At the optPBE-vdW level, a Ti_Ir center in Cr-Ir compound Cr3Ir (No. 223) (1 out of 8) shows a density of states N(E) averaged over approximately EF ± 0.4 eV of 1.341 states/eV per atom.

At the DFT (PBEsol) level, FeCuIr4Al8 (Pmmm) shows a density of states N(E) averaged over approximately EF ± 0.4 eV of 0.409 states/eV per atom and a mixing enthalpy with respect to P4/mmm FeIr2Al4 and P4/mmm CuIr2Al4 of -0.045 meV/atom.

According to HSE12, a Zr_Sr center in Sr-Pt-Zn compound SrPt2Zn3 (No. 191) (1 out of 6) has a density of states N(E) averaged over approximately EF ± 0.4 eV of 0.296 states/eV per atom.

According to HSE06 hybrid DFT, the hafnium cobalt antimonide Hf5Co2Sb (No. 69) has a density of states N(E) averaged over approximately EF ± 0.4 eV of 0.671 states/eV per atom.

At the DFT (PBEsol) level, the platinum selenide PtSe (No. 194) shows a density of states N(E) averaged over approximately EF ± 0.4 eV of 0.549 states/eV per atom.

At the LAK level, the Ta-W-Mo compound TaW4Mo3 (No. 47) shows a density of states N(E) averaged over approximately EF ± 0.4 eV of 0.389 states/eV per atom.

According to vdW-DF3-opt2, Ta substituting for Ti (site 2 of 3) in Ti10Ge7 (P-31m) (1 in 20) has a density of states N(E) averaged over approximately EF ± 0.4 eV of 0.718 states/eV per atom.

According to r²SCAN+D3(BJ), the strontium gold germanide Sr5Au4Ge (No. 123) has a density of states N(E) averaged over approximately EF ± 0.4 eV of 0.538 states/eV per atom.

According to TM, the Fe-Al compound FeAl (No. 221) has a density of states N(E) averaged over approximately EF ± 0.4 eV of 1.121 states/eV per atom, a spin polarization P close to the Fermi level of -69.40 % and a maximum site-projected spin moment of 0.728 μB. As measured, it has an ordered moment of 0 μB (for Fe).

According to BEEF-vdW, a neutral v_Ti center (site 2 of 2) in ordered Zr0.5Ti1.5N (No. 38) (24-atom simulation cell) has a density of states N(E) averaged over approximately EF ± 0.4 eV of 0.646 states/eV per atom.

At the DFT-LDA level, the Pt-Cu-Al compound Pt2CuAl6 (No. 71) shows a density of states N(E) averaged over approximately EF ± 0.4 eV of 0.395 states/eV per atom.

According to HSE06 hybrid DFT, Y substituting for La (15-fold site) in La4Pd2Sn5 (C2/m) (1 in 12) has a density of states N(E) averaged over approximately EF ± 0.4 eV of 0.389 states/eV per atom.

At the r2SCAN meta-GGA level, a Sc_Ca center in Ca-In-Sn compound Ca2In8Sn (No. 65) (1 out of 6) shows a density of states N(E) averaged over approximately EF ± 0.4 eV of 0.465 states/eV per atom.

At the HSE06 hybrid DFT level, a neutral v_Co center in tantalum cobalt phosphide Ta4CoP (No. 124) (24-atom simulation cell) shows a density of states N(E) averaged over approximately EF ± 0.4 eV of 0.552 states/eV per atom.

At the rev-vdW-DF2 level, orthorhombic PdSi shows a density of states N(E) averaged over approximately EF ± 0.4 eV of 0.283 states/eV per atom.

At the r2SCAN meta-GGA level, a neutral O_i center in lithium iridium bismuth oxide LiIrBi2O6 (No. 146) (30-atom simulation cell) shows a density of states N(E) averaged over approximately EF ± 0.4 eV of 0.368 states/eV per atom.